Simulation summary

| formula | symmetry | case | method | remark | result | experiment |
|---|---|---|---|---|---|---|
| monoclinic Rb2KTlI4 | P2/m | uniaxially strained by +2.4% along [100], zero transverse strain | DD-r2SCANH | - | calculated energy gap 5.62 eV | - |
| tetragonal ordered BaCdSi0.25Ge0.75 | I4mm | - | PBEsol | - | K_0 37 GPa | - |
| ScPt2Ga | I4/mmm | - | PBEsol | - | minimum optical phonon frequency ω_min at the Γ point (imaginary modes negative) 86.42 1/cm; phonon-limited basal-plane resistivity at 300 K 47.94 μΩ·cm; phonon resistivity ρ_ph parallel to c at T = 300 K 23.41 μΩ·cm; electron-phonon mass enhancement parameter λ 0.190; 300 K electron mean free path 13.27 nm | - |
| orthorhombic AuBiOTe | Cmme | - | WC | - | DOS near E_F (about ±0.2 eV) 0.030 states/eV per atom | - |
| Ba2Al3GaO8 | P1 | - | rev-vdW-DF2 | - | calculated energy gap 4.00 eV | - |
| Sc2AgSi2 | P4/mbm | - | PET-OMAD-S (machine-learned potential) | - | atomic volume 17.2 Å3/atom | - |
| LaBrI2 | Cmcm | +3% biaxial strain in the (010) plane, other dimensions held | TASK | - | calculated minimum vertical band gap 3.366 eV | - |
| rhombohedral In6AlAs7 | R3m | using the In6AlP7 cell parameters | HSE06 | - | calculated energy gap 1.20 eV | - |
| orthorhombic MnFe2Ga3 | Cmmm | - | r2SCAN+rVV10 | - | atomic volume 13.1 Å3/atom | - |
| orthorhombic Si2Ge3C | Imm2 | - | HSE06 | - | E_form 0.33 eV per atom | - |
| trigonal YHfSbO6 | P312 | - | r2SCAN | - | theoretical density 6.769 g/cm3; ⟨d_NN⟩ 2.038 Å; unit-cell edge length a 5.336 Å; cell length c 4.827 Å; average of the 6 shortest interatomic distances from the Y site 2.314 Å | - |
| orthorhombic AgAlSSe | I2_12_12_1 | - | SG4 | - | E_form -0.60 eV per atom | - |
| tetragonal ordered In0.6Ga0.4N | I-4m2 | - | PET-OMAD-S (machine-learned potential) | without LO-TO splitting | highest-frequency Γ mode without LO–TO splitting 624 1/cm | - |
| tetragonal MnFe2Al3 | P4/mmm | pressurized to 12 GPa | PBEsol+SOC | - | magnetic moment per atom 0.51 Bohr magnetons per atom | - |
| TiRh5 | Cmmm | +1% uniaxial strain along [001] | HSE06 | without LO-TO splitting | highest-frequency Γ mode without LO–TO splitting 269 1/cm | - |
| Ba2CuNiO4 | C2/m | -3% biaxial strain in the (001) plane, other dimensions held | PBEsol | - | minimum optical phonon frequency ω_min at the Γ point (imaginary modes negative) 54.80 1/cm | - |
| WAs2 | C2/m | +1% uniaxial strain along [010] | r2SCAN | - | unit-cell edge length a 9.060 Å; lattice parameter b 3.382 Å; cell length c 7.695 Å; theoretical density 10.80 g/cm3; ⟨d_NN⟩ 2.545 Å; d_min(W–first shell) 2.582 Å | WAs2 (C2/m): a = 9.085, b = 3.318, c = 7.69 Å (powder, X-ray diffraction, on the paper's own axes) |
| Rh2PdZn3 | P4/mmm | -0.5% biaxial strain in the (100) plane | PBEsol | - | minimum optical phonon frequency ω_min at the Γ point (imaginary modes negative) 108.3 1/cm | - |
| tetragonal ordered Rb0.5Li0.5Cl | P4/nmm | - | LDA (VWN) | doubtful | hole conductivity effective mass (directional harmonic mean) 1.038 mₑ | - |
| rhombohedral BaAs2B2O7 | R32 | - | PET-OMAD-S (machine-learned potential) | without LO-TO splitting | highest-frequency Γ mode without LO–TO splitting 1163 1/cm | - |
| cubic WSe3 | Pm-3m | (001)-plane biaxial strain: +0.8% | PBEsol | - | average of the two in-plane principal stresses (tension taken as positive) 1.249 GPa | - |
| TaNbMo2 | P4/mmm | - | r2SCAN | - | bulk resistivity at room temperature 4.8 μΩ·cm | - |
| trigonal ZrWPtS6 | P3m1 | - | rVV10 | - | elastic constant C33 45.69 GPa; elastic constant C44 16.40 GPa; Poisson's ratio (Voigt–Reuss–Hill average) 0.234 | - |
| tetragonal ordered Cs1.5Rb0.5N3Br | P4 | - | LDA | - | E_form -0.99 eV per atom | - |
| Sb2As2TeSe5 | Cm | - | rVV10 | doubtful: the gap is so narrow that the bands may be inverted | average electron effective mass 0.11 mₑ | - |
| tetragonal Ga4NP2As | P-4m2 | - | PET-OMat-S (machine-learned potential) | - | average κ_L at 300 K 15.98 W/mK; lattice thermal conductivity perpendicular to the c axis at 300 K 17.23 W/mK; c-axis lattice thermal conductivity at 300 K 13.49 W/mK; direction-averaged lattice contribution to the thermal conductivity at 300 K with every element isotopically pure 16.24 W/mK | - |
| orthorhombic TaNb3Mo3Pt | Pmmm | - | r2SCAN+D3(BJ)-ATM | - | DOS near E_F (about ±0.4 eV) 0.671 states/eV per atom; mixing enthalpy with respect to Pmmm Nb4Mo3Pt and Pmmm Ta4Mo3Pt -0.716 meV per atom | - |
| trigonal GaB2NAs2 | P3m1 | - | PBEsol | - | E_form -0.21 eV per atom | - |
| trigonal K3HCl2 | P-3m1 | using the Rb3HCl2 cell parameters | PBEsol | - | minimum optical phonon frequency ω_min at the Γ point (imaginary modes negative) 47.12 1/cm; average high-frequency dielectric constant 2.402; orientationally averaged refractive index in the long-wavelength limit 1.550; signed birefringence (n_ε − n_ω) -0.006 | - |
| hexagonal AgScGa | P6_3/mmc | - | HSE06 | - | calculated energy gap 0.00 eV | - |
| monoclinic ordered CdSiP1.5As0.5 | C2 | - | r2SCAN | - | average high-frequency dielectric constant 10.01; orientationally averaged refractive index in the long-wavelength limit 3.164 | - |
| tetragonal TiNbMoGa | P4mm | - | PBEsol | - | bulk resistivity at room temperature 27.1 μΩ·cm | - |